First-principles data

1. C11b Cr<sub>2</sub>Al: r2SCAN (remark: without LO-TO splitting) highest optical phonon frequency at Γ 405 1/cm
2. HfNb (space group C2/m): PBEsol ΔE<sub>f</sub> 0.2 eV atom⁻¹
3. BaAs2 (space group P6/mmm): r2SCAN (remark: doubtful) Fermi velocity averaged over the Fermi surface 3.668 10⁵ m/s
4. Zr<sub>3</sub>HfO<sub>8</sub> (space group P-4m2), -1.5% biaxial strain in the (110) plane: PBEsol E<sub>strained</sub> − E<sub>unstrained</sub> 6.949 meV atom⁻¹, mean in-plane stress σ<sub>∥</sub> (positive = tensile) -6.909 GPa
5. NiAg<sub>7</sub> (space group Cmmm): WC density of electronic states g(E) within roughly 0.2 eV on either side of the Fermi level 0.382 states/eV per atom
6. Cd<sub>5</sub>HgS<sub>3</sub>Te<sub>3</sub> (space group P3m1): PBE V/N 31 Å³ per atom
7. HfZrW<sub>2</sub>Mo<sub>2</sub> (space group Imm2), at 9 GPa: PBEsol density of electronic states g(E) within roughly 0.2 eV on either side of the Fermi level 0.468 states/eV per atom
8. In<sub>3</sub>GaSe<sub>3</sub>S (space group P3m1), +1.5% biaxial strain in the (0001) plane: PBE+D3(BJ) V/N 28 Å³ per atom
9. Ba2FeNbO6 (space group P4/mmm), -3% biaxial strain in the (110) plane: PBE+U (remark: not the ground state) density of electronic states g(E) within roughly 0.2 eV on either side of the Fermi level 0.045 states/eV per atom, spin polarization P close to the Fermi level 43.37 %, largest local magnetic moment (spin contribution) 4.178 μ_B
10. wurtzite zinc selenide (space group P6<sub>3</sub>mc), -2.4% biaxial strain in the (10-10) plane: PET-OMAD-S (machine-learned potential) (remark: without LO-TO splitting) highest optical phonon frequency at Γ 231 1/cm; vs lab value: unstrained ZnSe (zincblende, F-43m): highest zone-centre phonon = 207 cm⁻¹ (Raman scattering)
11. PbGeO2 (space group P4/nmm): rVV10 unit-cell edge length a 3.856 Å, unit cell dimension c 9.738 Å, calculated density 7.153 g/cm³, average distance from each atom to its closest neighbor 2.202 Å
12. MnNbP<sub>2</sub> (space group P-3m1): MACE-MPA-0 (machine-learned potential) lowest optical-branch frequency at the BZ center (negative for an imaginary mode) 180.6 1/cm